Simulation summary

[MACE-MPA-0 (machine-learned potential)] Ba3HfTiO7 [I4mm, #107] (remark: without LO-TO splitting): highest-frequency Γ mode without LO–TO splitting = 650 cm^-1
[AM05] Y2OTe2 [P-6m2, #187], [0001] axis strained uniaxially by -2%: calculated E_gap = 0.53 eV
[MACE-MPA-0 (machine-learned potential)] Sn5Ge7 [C2, #5] (remark: without LO-TO splitting): highest-frequency Γ mode without LO–TO splitting = 211 cm^-1
[GFN1-xTB (tight binding)] ordered W0.875Mo0.125 [P-4m2, #115]: volume per atom = 17.8 Å³ per atom
[GW (G0W0@PBEsol)] ellisite (Tl3AsS3) [R3m, #160], pressurized to 6 GPa: calculated minimum vertical band gap = 0.736 eV
[DFT (LDA)] WMo3N2 [C2/m], -1% biaxial strain in the (010) plane: volume per atom = 11.6 Å³ per atom
[DFT (PBE)] MnBr2 [C2/m, #12], at the lattice parameters of MnCl2: net spin moment = 0.00 μ_B/atom
[vdW-DF-cx] Mn3AgN [P-4m2, #115], +2% (001) biaxial strain: near-Fermi-level density of states (DOS, window half-width ≈ 0.4 eV) = 0.816 states/eV per atom, max. atomic spin moment ms = 3.110 Bohr magnetons [observed: unstrained Mn3AgN (Pm-3m): ordered moment = 3.1 μB (for Mn)]
[PBEsol+SOC] rock-salt CsCl [Fm-3m, #225], +1% (001) biaxial strain: volume per atom = 41.5 Å³ per atom [observed: unstrained CsCl (Fm-3m): volume = 43.24 Å³/atom (diffraction)]
[PET-OMat-S (machine-learned potential)] ordered NiSi0.25Ge0.75 [Pmn21, #31]: lowest optical-branch frequency at the BZ center (negative for an imaginary mode) = 97.25 cm^-1
[DFT (PBE)] Sr2ZrPbO6 [Fm-3m, #225] (remark: doubtful: it includes the strain energy of another functional's geometry): heat of formation = -2.49 eV per atom
[CHGNet 0.3.0 (machine-learned potential)] Mo2C [Pbcn, #60], pressurized to 5 GPa: volume per atom = 12.4 Å³ per atom
[PET-OMat-S+D3(BJ) (machine-learned potential)] InB3N4 [Imm2, #44]: lowest optical-branch frequency at the BZ center (negative for an imaginary mode) = -307.3 cm^-1
[DFT (LDA)] YSiGeTaO8 [I-4m2, #119]: hole effective mass (harmonic mean over directions) = 2.440 mₑ
[PET-OMat-S (machine-learned potential)] Fe2PtNi [I4/mmm, #139]: C44 = 186.6 GPa, polycrystalline Poisson's ratio ν (Hill average) = -0.024, polycrystalline longitudinal sound velocity = 4.460 km/s, speed of sound (shear waves, polycrystal) = 3.190 km/s, ΘD (elastic) = 451.6 K
[SevenNet-l3i5 (machine-learned potential)] CuAlO2 [R-3m, #166]: volume per atom = 9.8 Å³ per atom [observed: volume = 10.04 Å³/atom (diffraction)]
[LAK] Ca2BiTaO6 [Pmm2] (remark: doubtful): hole effective mass (harmonic mean over directions) = 1.231 mₑ
[DFT (PBEsol)] MnFe2PtGe2 [P3m1, #156]: near-Fermi-level density of states (DOS, window half-width ≈ 0.2 eV) = 0.787 states/eV per atom, spin polarisation of the electronic states near the Fermi level = -20.26 %, max. atomic spin moment ms = 3.003 Bohr magnetons
[DFT (PBEsol)] magnetite (Fe3O4) [Fd-3m], -1.6% biaxial strain in the (001) plane: volume per atom = 10.0 Å³ per atom [observed: unstrained Fe3O4 (Fd-3m): volume = 10.58 Å³/atom (293 K, diffraction)]
[DFT (PBE)] β-tin-type InSb: K0 = 46 GPa [observed: InSb (zincblende, F-43m): bulk modulus = 47.4 GPa]
[MACE-MPA-0 (machine-learned potential)] Sc6ZnInC2 [P4/mmm, #123]: C44 = 72.96 GPa
[PET-MAD-S 1.6+D3(BJ) (machine-learned potential)] ScGaAlN3 [Imm2, #44], -1% (001) biaxial strain: total energy per atom referenced to zero strain = 3.354 meV/atom, average in-plane stress (σxx + σyy)/2 (tensile > 0) = -5.744 GPa
[BLYP] W2MoSi6 [C2/m, #12] (remark: doubtful: it includes the strain energy of another functional's geometry): heat of formation = 0.00 eV per atom
[DFT (PBE)] ordered Mg0.5Hg0.25Zn0.25O [P4mm, #99], ordered, space group P4mm, 57% unlike pairs: a-axis lattice constant = 2.989 Å, c = 10.60 Å, mass density = 6.641 g/cc, average nearest-neighbor distance ⟨dNN⟩ = 2.070 Å
[DFT (PBE)] MnCoPdNi [Pmmm, #47]: net spin moment = 1.50 μ_B/atom
[DFT (PBEsol)] Cs3NbAl2Ge3 [P-62m] (remark: doubtful: it includes the strain energy of another functional's geometry): heat of formation = 0.21 eV per atom
[DFT (PBEsol)] Sn3Si3P8 [P-6], at 1 GPa: volume per atom = 24.2 Å³ per atom
[DFT (PBEsol)] Ta2Si [I4/mcm, #140], under biaxial strain of +2% in the (100) plane, other dimensions fixed: calculated E_gap = 0.00 eV [observed: unstrained Ta2Si (I4/mcm): band gap = 0 eV (metallic, no gap)]
[DFT (PBEsol)] LaGdB12 [Fm-3m], +2% uniaxial strain along [110]: mass density = 5.048 g/cc, average nearest-neighbor distance ⟨dNN⟩ = 1.837 Å, minimum first-shell coordination distance d_min of B = 1.637 Å, longest B–neighbour distance in the first coordination sphere = 1.760 Å, mean strain normal to the load axis = -0.564 %
[MACE-MPA-0+D3(BJ) (machine-learned potential)] ordered LiTa0.5Nb0.5O3 [C2/m, #12]: heat of formation = -2.72 eV per atom
[DFT (PBE)] V6O13 [C2/m, #12], under biaxial strain of -1.5% in the (001) plane, other dimensions fixed: calculated E_gap = 0.00 eV [observed: unstrained V6O13 (phase not stated): band gap = 0.12 eV (100 K, insulating phase, approximate, angle-integrated photoemission gap, soft X-ray photoemission)]
[DFT (r2SCAN)] diamond-cubic Ge [Fd-3m, #227]: calculated E_gap = 0.36 eV